Calculated properties

* Cu6SnWSe4S4 (#44), (010) biaxial strain, ε_∥ = +2.4%, ε_⊥ = 0: HSE06 (remark: without LO-TO splitting) highest zone-center phonon frequency 443 cm-1
* MoPtGe (P21/m): PET-OMat-S (machine-learned potential) (remark: without LO-TO splitting) highest zone-center phonon frequency 249 cm-1
* Mg3HgSe4 (magnesium mercury selenide) (#221): MS2 density of states within about 0.4 eV of the Fermi level 0.108 states/eV per atom
* B2NP (P-4m2), -2% uniaxial strain along [001]: GFN1-xTB (tight binding) volume 8.8 Å³/atom
* Ag2ZnGeS2Te2 (#42): HSE06 volume 26.1 Å³/atom
* Ca-La-Cu compound CaLaCu4 (#44): LDA (VWN) density of states within about 0.2 eV of the Fermi level 0.564 states/eV per atom
* AgCu (P4/mmm): PBEsol (remark: without LO-TO splitting) highest zone-center phonon frequency 211 cm-1
* LiTl2GaF6 (P-3m1): HSE06 computed smallest direct gap 6.065 eV
* OsO2 (Pa-3): PBEsol (remark: without LO-TO splitting) highest zone-center phonon frequency 643 cm-1; vs observed: OsO2 (P42/mnm): highest zone-centre phonon 725 cm⁻¹ (single crystal, 295 K, Raman)
* Ga4NP3 (#115): PBEsol+D3 computed band gap 0.55 eV
* Al2AsSb (R3m): MVS mean electron effective mass 0.33 m_e
* MnZn2CoSe4 (manganese zinc cobalt selenide) (#111), under uniaxial strain of +0.75% in the [001] direction: r2SCAN lowest optical phonon at the zone centre (negative if imaginary) 64.93 cm⁻¹
* BaLaN4 (barium lanthanum nitride) (#5): LDA (remark: doubtful: it includes the strain energy of another functional's geometry) formation energy -1.02 eV/atom
* MnGa2SO3 (#1): PBEsol (remark: not the ground state) formation energy -1.40 eV/atom
* Zn4SSe3 (#121): r2SCAN+rVV10+SOC volume 21.6 Å³/atom
* MgZn2Cl6 (magnesium zinc chloride) (#12), using the MgCd2Cl6 cell parameters: rVV10 (remark: without LO-TO splitting) highest zone-center phonon frequency 281 cm-1